When VSSe (P3m1) is calculated with PBE+D3(BJ), the volume is 17.3 Å3/atom.

When Ag3Cr3Se2STe3 (Cm) is calculated with PBEsol, the volume is 22.3 Å3/atom.

We ran PET-OMAD-S (machine-learned potential) on orthorhombic SiC (Ama2) and found that its volume is 11.0 Å3/atom. In the lab, SiC (24-layer polytype, R3m) shows a volume of 10.37 Å³/atom (diffraction).

When orthorhombic Y$_{2}$Sc$_{3}$N$_{5}$ (Immm) is calculated with PBEsol, the volume is 12.4 Å3/atom.